{"compound": "ZnGeN2", "space_group": "R-3m", "system": "+1.5% biaxial strain in the (10-10) plane", "method": "PET-OMAD-S (machine-learned potential)", "wavenumber of the lowest-lying optical phonon at the Brillouin zone centre (negative if imaginary) [cm⁻¹]": 38.47}
{"compound": "Li2HfO3 (lithium metahafnate)", "space_group": "C2/c", "method": "PBE", "mean atomic volume [Å³ per atom]": 10.2}
{"compound": "tellurium-I", "method": "LAK", "remark": "doubtful: it relaxed to a cell whose proportions differ from the given one's by over 8%", "mean atomic volume [Å³ per atom]": 42.1, "experiment": "volume 34.00 Å³/atom (diffraction)"}
{"compound": "ZrMo2N3", "space_group": "Immm", "method": "PET-OMat-S (machine-learned potential)", "remark": "without LO-TO splitting", "maximum zone-center phonon frequency (no LO-TO splitting) [cm⁻¹]": 618}
{"compound": "CaCu5-type lanthanum pentanickel", "system": "at 4 GPa", "method": "PBEsol", "remark": "doubtful", "magnetization M [μ_B/atom]": 0.20}
{"compound": "ErZn5", "space_group": "P6/mmm", "system": "ε_[0001] = -1%, uniaxial", "method": "PBE", "remark": "doubtful: the cells may be in different spin or electronic states, so their differences needn't come from the stated change", "length of lattice vector a [Å]": 5.353, "ρ [g/cm^3]": 7.886, "average distance from each atom to its closest neighbor [Å]": 2.686, "shortest Er–neighbor distance in the first coordination shell [Å]": 3.091, "distance from erbium to the furthest atom in its first coordination sphere [Å]": 3.400, "average lateral strain [%]": 0.170, "experiment": "unstrained ErZn5 (P6/mmm): a = 5.388, c = 4.185 Å (diffraction)"}
{"compound": "CuGaSn", "space_group": "I4mm", "method": "PBEsol", "ρ [g/cm^3]": 7.780, "average distance from each atom to its closest neighbor [Å]": 2.701, "length of lattice vector a [Å]": 3.047, "lattice constant c [Å]": 11.59, "average distance from the Ga site to its 13 nearest neighbors [Å]": 2.994}
{"compound": "Cr3Se4", "system": "2D form", "method": "LDA", "magnetization M [μ_B/atom]": 1.43}